| formula | symmetry | case | measured | theory | remark | result |
|---|---|---|---|---|---|---|
| SnSi2CGe2 | Imm2, orthorhombic | +2.4% biaxial strain in the (001) plane | - | DFT (PBE) | - | density of electronic states g(E) within roughly 0.2 eV on either side of the Fermi level 0.212 states/eV per atom |
| BaCoSO | Cmcm, orthorhombic | +2.25% uniaxial strain along [010] | BaCoSO (Cmcm): ordered moment 2.75 μB (for Co, at 3.5 K, by neutron diffraction, on a powder) | WC | - | density of electronic states g(E) within roughly 0.2 eV on either side of the Fermi level 0.628 states/eV per atom; electron spin polarization in an energy window around EF -56.78 %; largest on-site spin moment 2.280 Bohr magnetons |
| CuZr | Pm-3m | -1.5% biaxial strain in the (111) plane | - | DFT (PBE) | doubtful | density of electronic states g(E) within roughly 0.2 eV on either side of the Fermi level 1.251 states/eV per atom |
| WC-type NbN | - | +3% uniaxial strain along [1-100] | - | DFT (PBE) | - | density of electronic states g(E) within roughly 0.2 eV on either side of the Fermi level 0.115 states/eV per atom; strain energy 13.99 meV per atom; uniaxial stress (+ tensile, − compressive) 13.69 GPa |
| HfSi2 | Fm-3m, cubic | - | - | WC | - | density of electronic states g(E) within roughly 0.2 eV on either side of the Fermi level 0.757 states/eV per atom; Fermi velocity averaged over the Fermi surface 5.199 10⁵ m/s |
| MoReSe4 | P-6m2, hexagonal | on the lattice of MoReS4 | - | rev-vdW-DF2 | - | density of electronic states g(E) within roughly 0.2 eV on either side of the Fermi level 0.457 states/eV per atom |
| CoNiGeSi | Pm, monoclinic | -1% uniaxial strain along [001] | - | rSCAN | - | density of electronic states g(E) within roughly 0.2 eV on either side of the Fermi level 0.331 states/eV per atom |
| WVS4 | P-6m2, hexagonal | -1.5% biaxial strain in the (10-10) plane | - | PBE+D3(BJ) | - | density of electronic states g(E) within roughly 0.2 eV on either side of the Fermi level 0.342 states/eV per atom; electron spin polarization in an energy window around EF -33.48 %; largest on-site spin moment 0.549 Bohr magnetons; strain energy 3.645 meV per atom; average in-plane stress (σxx + σyy)/2 (tensile > 0) -2.395 GPa |
| MnP | P63/mmc, hexagonal | - | MnP (Pnma): ordered moment 1.29 μB (for Mn, roughly, in the ferromagnetic phase) | r2SCAN meta-GGA | not the ground state | density of electronic states g(E) within roughly 0.2 eV on either side of the Fermi level 0.551 states/eV per atom; Fermi velocity averaged over the Fermi surface 4.395 10⁵ m/s; electron spin polarization in an energy window around EF -32.75 %; largest on-site spin moment 3.071 Bohr magnetons |
| fluorite-type PtSn2 | Fm-3m | - | - | AM05 | - | density of electronic states g(E) within roughly 0.2 eV on either side of the Fermi level 0.338 states/eV per atom; arithmetic mean of the Voigt and Reuss shear moduli 29.51 GPa; Hill Young's modulus EH 81.07 GPa; elastic modulus C11 153.4 GPa; elastic modulus C12 83.36 GPa; elastic modulus C44 26.31 GPa |
| PdNi2 | C2/c, monoclinic | - | - | DFT (PBE) | - | density of electronic states g(E) within roughly 0.2 eV on either side of the Fermi level 1.581 states/eV per atom; electron spin polarization in an energy window around EF -79.52 %; largest on-site spin moment 0.754 Bohr magnetons |
| La3Al | P63/mmc, hexagonal | on the lattice of Ce3Al | - | DFT (PBE) | - | density of electronic states g(E) within roughly 0.2 eV on either side of the Fermi level 1.120 states/eV per atom |
| HfNbAlC | P-3m1 | +3% uniaxial strain along [0001], other dimensions held | - | DFT (PBEsol) | - | density of electronic states g(E) within roughly 0.2 eV on either side of the Fermi level 0.333 states/eV per atom; strain energy 10.92 meV per atom; uniaxial stress (+ tensile, − compressive) 7.825 GPa |
| rock-salt NbC | Fm-3m, cubic | - | - | rSCAN | - | density of electronic states g(E) within roughly 0.2 eV on either side of the Fermi level 0.344 states/eV per atom |
| ZrVN2 | P-3m1, trigonal | - | - | DFT (PBEsol) | - | density of electronic states g(E) within roughly 0.2 eV on either side of the Fermi level 0.702 states/eV per atom; Fermi velocity averaged over the Fermi surface 3.144 10⁵ m/s; electron spin polarization in an energy window around EF 4.96 %; largest on-site spin moment 0.135 Bohr magnetons |
| TaRu2Al | P4/mmm, tetragonal | +5.4% shear strain between [100] and [001] | - | DFT-LDA | - | density of electronic states g(E) within roughly 0.2 eV on either side of the Fermi level 0.242 states/eV per atom; Fermi velocity averaged over the Fermi surface 4.876 10⁵ m/s; strain energy 15.42 meV per atom; shear stress τ 6.402 GPa |